Simulation summary

When Cu1 Mg2 O4 Zn1 (P4/mmm) (on the lattice of Mg2CdZnO4) is calculated with r²SCAN+rVV10, the density of states within about 0.2 eV of the Fermi energy is 0.201 states/eV per atom and the maximum local spin moment is 0.135 μ_B.
When ordered In0.5Ga0.5S (P6_3mc) is calculated with HSE06@PBE, the computed energy gap is 1.78 eV.
When Ge2 La1 Rh2 (I4/mmm) is calculated with PBE, the V/N is 19.2 A^3/atom.
We ran PBE on C15 NaAu2 (-0.5% biaxial strain in the (001) plane) and found that its mass per unit volume is 11.11 g/cm^3, its mean nearest-neighbour distance is 2.955 Å, its shortest Na–X distance (X in the first shell) is 3.279 Å, its distance from Na to its farthest first-shell neighbor is 3.434 Å and its strain perpendicular to the (001) plane is 0.614 %.
Experimentally, Si0.5Ge0.5 (diamond-type random alloy, Fd-3m) has a highest zone-centre phonon of 490 cm⁻¹ (film, 300 K, Raman scattering). When zinc-blende SiGe (F-43m) (+1.2% biaxial strain in the (110) plane) is calculated with PBE (remark: without LO-TO splitting), the top zone-centre optical mode is 397 cm^-1.
We ran r²SCAN on Na3 S3 Sb1 Se1 (R3m) (-1.5% biaxial strain in the (0001) plane) (remark: doubtful) and found that its strain perpendicular to the (0001) plane is 1.271 %.
We ran PBE on ordered MgS0.25Se0.5Te0.25 (P3m1) and found that its elastic constant C13 is 30.88 GPa, its elastic constant C33 is 66.36 GPa, its elastic constant C44 is 13.46 GPa, its Hill-averaged Poisson ratio is 0.344, its longitudinal acoustic velocity (polycrystalline average) is 4.515 km s⁻¹ and its speed of sound (shear waves, polycrystal) is 2.201 km s⁻¹.
When SrAgSeBr (P4/nmm) is calculated with HSE06@PBE, the computed energy gap is 1.49 eV.
When HfZrTi2Se8 (P2/m) is calculated with r²SCAN+D3(BJ), the lattice constant a is 6.343 Å, the unit-cell edge length b is 3.665 Å, the cell parameter along the c axis is 12.18 Å, the mass per unit volume is 5.850 g/cm^3, the mean nearest-neighbour distance is 2.611 Å and the cell angle beta (conventional cell) is 90.01 °.
When C1 O4 Si1 (P6_3) is calculated with PBEsol, the enthalpy of formation is -1.87 eV atom⁻¹.
We ran PBE on Bi1 Cr1 O4 (Cmcm) and found that its V/N is 13.2 A^3/atom.
When M'-YTaO4 (P2/c) (+0.8% biaxial strain in the (001) plane) is calculated with PBE, the strain energy is 0.935 meV atom⁻¹ and the average in-plane stress (tensile positive) is 1.739 GPa.
When NaBr (rock-salt, Fm-3m) at ambient pressure is measured, the band gap is 7.5 eV (approximate). We ran GW (G0W0@PBE) on NaCl-type sodium bromide (at 2 GPa) and found that its computed minimum vertical band gap is 6.645 eV.
When C6 Ta2 V1 W3 (Cm) (-3% biaxial strain in the (010) plane) is calculated with PBEsol, the V/N is 10.0 A^3/atom.
When Hf5B4N (R-3m) is calculated with revTPSS (remark: doubtful: it includes the strain energy of another functional's geometry), the enthalpy of formation is -0.78 eV atom⁻¹.
When In3P2As (Cm) (-2% biaxial strain in the (001) plane) is calculated with PBEsol, the lattice constant a is 17.93 Å, the unit-cell edge length b is 4.126 Å, the cell parameter along the c axis is 8.540 Å, the mass per unit volume is 5.195 g/cm^3, the mean nearest-neighbour distance is 2.538 Å and the shortest P–X distance (X in the first shell) is 2.520 Å.